We ran r2SCAN on double perovskite Sr2MgWO6 [I4/m, No. 87] (biaxial ε_∥ = +1%, (001) plane) (remark: without LO-TO splitting) and found that its top zone-centre optical mode is 847 cm⁻¹. As measured, unstrained Sr2MgWO6 (I4/m) has a highest zone-centre phonon of 857 cm⁻¹ (powder, Raman). We ran PET-OMAD-S (machine-learned potential) on Hf6NbC4N3 [R3m] (remark: without LO-TO splitting) and found that its top zone-centre optical mode is 680 cm⁻¹. When ScTlS2 [P6_3/mmc, No. 194] is calculated with PBEsol (remark: without LO-TO splitting), the top zone-centre optical mode is 360 cm⁻¹. We ran GFN1-xTB (tight binding) on Bi6Te5Se [P3m1, No. 156] (remark: without LO-TO splitting) and found that its top zone-centre optical mode is 205 cm⁻¹.